First-principles data

| Crystal | Symmetry | System | Theory | Remark | Average volume per atom [Å3/atom] | observed |
|---|---|---|---|---|---|---|
| Mg₄MnN₄ | P-43m | - | DFT (PBEsol) | - | 12.2 | - |
| Hg₂SSe | R3m | - | PET-OMat-S (machine-learned potential) | - | 28.9 | - |
| Ru₃Cu₄Al₃ | Pm | under 2.5 GPa | PET-OMAD-S (machine-learned potential) | - | 12.5 | - |
| MgSnO₃ | R-3 | ordered, space group R-3, 38% unlike pairs | DFT (PBEsol) | - | 11.3 | - |
| TaNbS₅ | Cmcm | - | DFT (PBE) | - | 34.5 | - |
| In₅BN₆ | R3 | - | r2SCAN+rVV10 | - | 13.4 | - |
| TiNbO₄ | Cmmm | -1.5% axial strain in the [100] direction | PET-MAD-S 1.6 (machine-learned potential) | - | 11.0 | - |
| TiSnSi₂O₈ | P3 | under 1.5 GPa | DFT (PBEsol) | - | 18.2 | - |
| cubic antiperovskite MgCNi₃ | - | - | r2SCAN meta-GGA | - | 10.8 | - |
| Ge2Sb2Se5 | Cm | - | PET-OMAD-S (machine-learned potential) | - | 25.2 | - |
| HfSiO₄ | P-6m2 | (0001)-plane biaxial strain: -4.5% | PET-OMAD-S (machine-learned potential) | - | 22.0 | unstrained HfSiO4 (I41/amd): volume 10.73 Å³/atom (diffraction) |
| Sr₂TiSnO₆ | Fm-3m | - | AM05 | - | 12.8 | - |
| fcc Co | - | - | DFT (PBEsol) | - | 10.4 | volume 11.17 Å³/atom (diffraction) |
| MgCrO₂ | R-3m | - | PET-OMat-S (machine-learned potential) | not the ground state | 10.3 | - |
| Zn₈S₇Se | P3m1 | +1% axial strain in the [0001] direction | Stillinger-Weber (force field) | - | 20.2 | - |
| Ag | Fm-3m | - | EAM (force field) | - | 17.1 | volume 16.87 Å³/atom (diffraction) |
| wurtzite CdS | P6₃mc | - | WC | - | 24.6 | volume 25.12 Å³/atom (diffraction) |
| ω-Nb | P6/mmm | - | GFN1-xTB (tight binding) | - | 19.9 | Nb (Im-3m): volume 18.07 Å³/atom (diffraction) |
| TiW | Cmmm | (001)-plane biaxial strain: +2% | EAM (force field) | - | 17.2 | - |
| BaSnRu₂O₆ | Imm2 | - | SevenNet-0 (machine-learned potential) | - | 13.3 | - |
| GeSSe | P3m1 | - | DFT-LDA | - | 20.0 | - |
| Ti₃SiSe₈ | C2/m | (100)-plane biaxial strain: -2.4% | DFT (PBEsol) | - | 20.1 | - |
| InAlSb₂ | R3m | (0001)-plane biaxial strain: +1.5% | MACE-MPA-0 (machine-learned potential) | - | 33.6 | - |
| B₆N₅P | Cm | - | SevenNet-l3i5 (machine-learned potential) | - | 6.7 | - |
| In2AlN3 | C2/c | - | DFT (PBEsol) | - | 11.3 | - |
| LiPt₂Sn | Fm-3m | - | PET-MAD-S 1.6 (machine-learned potential) | - | 15.6 | - |
| Co₂PtCu | Cm | - | DFT (PBEsol) | - | 12.0 | - |
| Al | Fm-3m | - | DFT (PBE) | - | 16.5 | volume 16.41 Å³/atom (diffraction) |
| LaSiGeTaO₈ | I-4m2 | - | PET-OMAD-S (machine-learned potential) | - | 12.3 | - |
| beta-NiZn | Pm-3m | - | DFT-LDA | - | 11.1 | volume 12.30 Å³/atom (diffraction) |
| WMoP2Br2 | P-6m2 | at 2 GPa | vdW-DF-cx | - | 17.9 | - |
| beta-SrSi₂ | I4₁/amd | - | CHGNet 0.3.0 (machine-learned potential) | - | 23.3 | volume 22.63 Å³/atom (diffraction) |